First-principles data

1. NaZnP (P4/nmm): HSEsol volume 18.4 Å^3/atom
2. monoclinic Li2ZrO3: r²SCAN density 4.19 g/cm3, energy relative to competing phases -18 meV/atom, atomisation energy per atom 5.85 eV atom⁻¹; vs lab value: density 4150 kg/m³ (298 K, theoretical density)
3. CsSnI3 (C2/m): HSE calculated bandgap energy 2.59 eV
4. Rb1 Sb1 Zn1 (P63/mmc, #194): r²SCAN volume 33.7 Å^3/atom
5. La2Zr2O7 (Fd-3m): r²SCAN Debye velocity v_D 4.29 km s⁻¹, highest acoustic velocity v_max over all propagation directions 6.99 km s⁻¹, lowest elastic wave velocity along any direction 3.74 km s⁻¹, polycrystalline specific acoustic impedance ρv_L 41.7 MRayl, Cahill minimum thermal conductivity κ_min at 300 K 1.14 W/m·K; vs lab value: mean speed of sound 4.126 km/s (polycrystal, 98.75% dense, ultrasonic reflection)
6. Br1 Sb1 Se1 (Pnma, #62): HSE06+D3 magnetic moment per atom 0.00 μB per atom
7. Cs5 Te3 (I4/m, #87): HSE calculated bandgap energy 1.23 eV
8. Bi2 Cd2 Mg1 (P-3m1, #164): r²SCAN magnetic moment per atom 0.00 μB per atom